DFT results

Within PBEsol, HfTiVMoO8 (P2) is found to have a mean atomic volume of 12 Å3/atom.
Within CHGNet 0.3.0 (machine-learned potential), AlGa3N4 (P-43m) is found to have a mean atomic volume of 11 Å3/atom.
wurtzite InAs was studied in PET-OMat-S (machine-learned potential), where its mean atomic volume equals 30 Å3/atom. In the lab, InAs (F-43m) shows a volume of 27.79 Å³/atom (diffraction).
pyrite PdSe$_{2}$ was studied in LDA, where its mean atomic volume equals 19 Å3/atom. When PdSe2 (Pbca) is measured, the volume is 21.20 Å³/atom (diffraction).
Within r2SCAN, wurtzite AlN (#186) is found to have a mean atomic volume of 10 Å3/atom. Experiment gives AlN (P63mc) a volume of 10.43 Å³/atom (diffraction).
Al$_{3}$InPAs$_{3}$ (#25) was studied in PBE, where its mean atomic volume equals 24 Å3/atom.
Within PBE, SnO$_{2}$ (#154) is found to have a mean atomic volume of 18 Å3/atom. In the lab, SnO2 (P42/mnm) shows a volume of 11.92 Å³/atom (diffraction).
Within SevenNet-0 (machine-learned potential), MoW$_{5}$C$_{3}$Si$_{3}$ (#157) is found to have a mean atomic volume of 13 Å3/atom.
Within r2SCAN, Mg3ZnIn2 (P-62m) is found to have a mean atomic volume of 22 Å3/atom.
Al$_{3}$GaN$_{2}$As$_{2}$ (#42) was studied in PBEsol, where its mean atomic volume equals 16 Å3/atom.
CdZnTe2 (Pmn21) was studied in bond-order (force field), where its mean atomic volume equals 31 Å3/atom.
ScSb$_{3}$Se$_{2}$Te$_{4}$ (#6) was studied in PBE+D3(BJ), where its mean atomic volume equals 29 Å3/atom.